Simulation summary

In the lab, Ni3P (I-4) shows a bulk modulus of 195 GPa (295 K, synchrotron XRD in a diamond anvil cell with neon). We ran PET-OMat, Reuss's bound at 300 K, on a structure that the potential relaxed and DFT didn't on tetragonal Ni3P and found that its bulk modulus is 197 GPa.

Experimentally, CaO4W (I41/a) has a bulk modulus of 77.28 GPa (tetragonal, 295 K, Hill average of measured adiabatic single-crystal elastic constants). We ran PBE+U on scheelite-type CaO4W and found that its bulk modulus is 72 GPa.